Simulation summary

[PBE+U] FeAs2F12 (I-42d, tetragonal): net magnetic moment = 0.27 μB/atom
[PBEsol0] As6SSe4Te4, atomically thin sheet (remark: doubtful): ionization energy = 5.89 eV
[PET-OMat-S (machine-learned potential)] tin carbide (SnC) (P3m1, trigonal): formation energy = 0.76 eV/atom
[GW (G0W0@PBE)] Mo2SSe2Te (Pm, monoclinic): calculated band gap = 0.98 eV
[WC] SnGe3Si2N8 (Pm), +2.4% uniaxial strain along [100] (remark: doubtful): hole mass (harmonic mean over directions) = 1.667 m_e
[PET-OMat-S (machine-learned potential)] SnTeO4 (Cmmm, orthorhombic): lowest optical phonon at the zone centre (negative if imaginary) = -79.63 cm⁻¹
[DFT (PBE)] spinel GeFe2O4, +0.8% uniaxial strain along [111]: calculated band gap = 0.00 eV; vs measured: unstrained GeFe2O4 (spinel, Fd-3m): optical gap = 2.3 eV (single crystal, approximate, optical absorption edge)
[DFT (PBEsol)] ordered In0.5Al0.5Sb (P3m1, trigonal) (remark: without LO-TO splitting): highest zone-center phonon frequency = 305 cm-1
[r²SCAN+rVV10] Sr2LaTaO6 (P4/mmm, tetragonal) (remark: doubtful: it includes the strain energy of another functional's geometry): formation energy = -3.07 eV/atom
[PBE+D3(BJ)] TiPBr (P3m1, trigonal), -1% biaxial strain in the (0001) plane: lowest optical phonon at the zone centre (negative if imaginary) = 119.6 cm⁻¹
[DFT (PBE)] Zr2SiN4 (Imma, orthorhombic): hole mass (harmonic mean over directions) = 0.579 m_e
[SevenNet-0 (machine-learned potential)] iron digermanide (FeGe2) (Fmmm, orthorhombic): volume = 14.5 Å³/atom
[DFT (PBEsol)] ordered Ga0.75Al0.25Sb (Cm, monoclinic), Cm order with 46% unlike pairs: density = 5.237 g/cm³, mean distance to the nearest neighbour = 2.645 Å, lattice constant a = 14.22 Å, lattice constant b = 8.629 Å, lattice constant c = 10.32 Å, β of the conventional cell = 133.6 °
[PBEsol0] Ce2SnO6 (P-3m1, trigonal): calculated band gap = 3.74 eV
[DFT (PBEsol)] ScInAl2O6 (R3, rhombohedral), -2% biaxial strain in the (10-10) plane (remark: doubtful): hole mass (harmonic mean over directions) = 1.032 m_e
[DFT (PBE)] WMo3N4 (P-3m1), +4.5% biaxial strain in the (0001) plane: volume = 10.8 Å³/atom
[DFT (PBEsol)] BaMn2SnO6 (P4/mmm, tetragonal): volume = 11.3 Å³/atom
[PBE+U] Na3FeTi7O17 (Cm, monoclinic): formation energy = -3.13 eV/atom
[PET-MAD-S 1.6 (machine-learned potential)] HfVN2 (P-6m2, hexagonal) (remark: without LO-TO splitting): highest zone-center phonon frequency = 726 cm-1
[DFT-LDA] NiBr2, sheet, on the lattice of NiCl2: largest spin moment on one atom = 1.260 μB
[MS2] NbW3 (R-3m): density of states within about 0.4 eV of the Fermi level = 1.040 states/eV per atom
[DFT (PBEsol)] ordered Ge0.375Si0.625 (Cm, monoclinic), +3% uniaxial strain along [100], other dimensions held: energy relative to the unstrained cell = 9.590 meV/atom, uniaxial stress, positive in tension = 4.917 GPa
[DFT (PBE)] magnesia (MgO) (Fm-3m, cubic), +2.4% biaxial strain in the (111) plane, other dimensions held: mean electronic relative permittivity = 3.234, long-wavelength refractive index (mean over directions) = 1.798, birefringence (extraordinary less ordinary index) = -0.011; vs measured: unstrained MgO (Fm-3m): refractive index = 1.74 (at 589 nm); unstrained MgO (rocksalt, Fm-3m): electronic permittivity = 2.95 (single crystal, 295 K, infrared reflectance)
[optB88-vdW] Pt3Zn3Sb2 (Pmm2, orthorhombic), at 4 GPa: density of states within about 0.2 eV of the Fermi level = 0.389 states/eV per atom